Simulation summary

monoclinic Cd2ZnTe3 (C2, #5) was studied in LDA, where its enthalpy of formation equals -0.26 eV/atom.
A two-dimensional crystal of monoclinic NbSeSBr2 (C2/m, #12) (1-layer-thick film) was studied in PBE+D3(BJ), where its enthalpy of formation equals -0.89 eV/atom.
rutile GeO2 (P42/mnm) was studied in rSCAN (remark: doubtful: it includes the strain energy of another functional's geometry), where its enthalpy of formation equals -1.84 eV/atom. As measured, GeO2 (P42/mnm) has a formation enthalpy of -580.1 kJ/mol (298.15 K).
A two-dimensional crystal of trigonal Ge2Sb2Se5 (P-3m1, #164) (1-layer-thick film) was studied in LDA (remark: doubtful: it includes the strain energy of another functional's geometry), where its enthalpy of formation equals -0.22 eV/atom.
Within PBEsol+D3, Al5PAs4 (Cm) (remark: doubtful: it includes the strain energy of another functional's geometry) is found to have an enthalpy of formation of -0.47 eV/atom.
Cd5S3SeTe (R3m) was studied in PET-OMat-S (machine-learned potential), where its enthalpy of formation equals -0.58 eV/atom.
monoclinic RuIr2NiSi8 (P2/m, #10) was studied in PET-OMat-S (machine-learned potential), where its enthalpy of formation equals -0.42 eV/atom.
α-germanium selenide was studied in MACE-MPA-0 (machine-learned potential) (remark: doubtful: it includes the strain energy of another functional's geometry), where its enthalpy of formation equals -0.23 eV/atom. As measured, it has a formation enthalpy of -50.3 kJ/mol, or -0.261 eV/atom (298.15 K, fluorine combustion calorimetry).
cubic Sc6B2TlSn (Fm-3m, #225) was studied in LDA (remark: doubtful: it includes the strain energy of another functional's geometry), where its enthalpy of formation equals -0.53 eV/atom.
In6P2As3Sb (Cm) was studied in GGA-PBE (remark: doubtful: it includes the strain energy of another functional's geometry), where its enthalpy of formation equals -0.21 eV/atom.
Within PW91, marcasite-type FeP2 (Pnnm) (remark: doubtful: it includes the strain energy of another functional's geometry) is found to have an enthalpy of formation of -0.55 eV/atom. In experiments on it, the formation enthalpy is -221 kJ/mol, or -0.7635 eV/atom (298 K, relative to white phosphorus).
monoclinic Sn2Pb2P2BrCl (P2/m, #10) was studied in GGA-PBE, where its enthalpy of formation equals -0.38 eV/atom.
Within GGA-PBEsol, monoclinic In2Ga3N5 (C2, #5) is found to have an enthalpy of formation of -0.32 eV/atom.
Within LDA, rhombohedral YAlO3 (yttrium orthoaluminate) (R-3c, #167) (remark: doubtful: it includes the strain energy of another functional's geometry) is found to have an enthalpy of formation of -3.70 eV/atom. As measured, YAlO3 (perovskite, Pnma) has a formation enthalpy of -1813.4 kJ/mol (298 K).
orthorhombic Na2LiS3 (Amm2, #38) was studied in GGA-PBEsol, where its enthalpy of formation equals -0.85 eV/atom.
Within GGA-PBE, monoclinic RbK5Cl6 (C2/m, #12) (remark: doubtful: it includes the strain energy of another functional's geometry) is found to have an enthalpy of formation of -2.02 eV/atom.